Calculated properties

1. MgY2 (I4/mmm): mBEEF V/N 29.9 Å³ per atom
2. WNbTe4 (Cmm2): rev-vdW-DF2 V/N 26.2 Å³ per atom
3. Ge4RuP4 (P1): DFT-PBEsol V/N 18.0 Å³ per atom
4. NbV2Sn6 (C222): DFT-PBEsol V/N 19.5 Å³ per atom
5. GaAlAs2 (C2/m): PBEsol+D3(BJ) V/N 22.9 Å³ per atom
6. HfGeSi2O8 (P3): DFT-PBEsol V/N 18.7 Å³ per atom
7. Ag2SnSe3 (Cmc21), -4.5% biaxial strain in the (001) plane: DFT-PBEsol V/N 25.8 Å³ per atom
8. C14H14Cl2N2O4Pt (C2/c), at 1.5 GPa: rVV10 V/N 9.9 Å³ per atom [observed: C14H14Cl2N2O4Pt (C2/c) at ambient pressure: volume = 10.99 Å³/atom (150 K, diffraction)]
9. RuGe2 (C2/m): SG4 V/N 15.2 Å³ per atom
10. C20H20F6O4PS12 (P-1), +1.5% uniaxial strain along [010]: r2SCAN+D4 V/N 11.9 Å³ per atom [observed: unstrained C20H20F6O4PS12 (P-1): volume = 12.20 Å³/atom (293 K, diffraction)]
11. Sc3S (Cmcm), +3% uniaxial strain along [010]: DFT-r2SCAN V/N 20.4 Å³ per atom
12. brannerite-type ZnV2O6, -2% uniaxial strain along [001]: DFT-PBEsol V/N 10.8 Å³ per atom [observed: unstrained ZnV2O6 (C2): volume = 11.07 Å³/atom (diffraction)]